Computed values

With PET-OMat-S (machine-learned potential), we obtain for Hf4Al2CN (P-3m1, trigonal) ((0001) in-plane biaxial strain of -0.8%) a cell volume per atom of 16 Å^3/atom.
Calculations on Rb2KBiF6 (Fm-3m, cubic) with DFT-PBEsol yield a cell volume per atom of 21 Å^3/atom. When it is measured, the volume is 20.56 Å³/atom (diffraction).
With DFT-PBEsol, we obtain for B4As3Sb (Cm, monoclinic) a cell volume per atom of 15 Å^3/atom.
With r2SCAN+D3(BJ), we obtain for GaS (P63/mmc) (started as wurtzite) a cell volume per atom of 21 Å^3/atom.
With DFT-PBEsol, we obtain for Tl3B2Ta2NbO12 (Amm2, orthorhombic) a cell volume per atom of 13 Å^3/atom.
With WC, we obtain for Al5P4As (Imm2) (-2% uniaxial strain along [100]) a cell volume per atom of 21 Å^3/atom.
Calculations on PtNi3SiGe3 (Pm) (-1% biaxial strain in the (001) plane) with DFT-PBEsol yield a cell volume per atom of 13 Å^3/atom.
Calculations on TiMoIr4 (F-43m) with PET-OMat-S (machine-learned potential) yield a cell volume per atom of 16 Å^3/atom.
Calculations on Pt2GeSi (P21/m) (+0.5% biaxial strain in the (001) plane) with CHGNet 0.3.0 (machine-learned potential) (remark: doubtful: it relaxed to a cell whose proportions differ from the given one's by over 8%) yield a cell volume per atom of 17 Å^3/atom.
With MACE-MPA-0 (machine-learned potential), we obtain for LaFeSc2O6 (I-42m, tetragonal) (remark: not the ground state) a cell volume per atom of 12 Å^3/atom.
Calculations on Ga6NSb5 (Cm, monoclinic) with DFT-PBEsol yield a cell volume per atom of 25 Å^3/atom.
Calculations on Rb2Se3 (Cmc21, orthorhombic) (-2.25% [010] uniaxial strain) with DFT-PBEsol yield a cell volume per atom of 32 Å^3/atom. In experiments on unstrained Rb2Se3 (Cmc21), the volume is 34.02 Å³/atom (diffraction).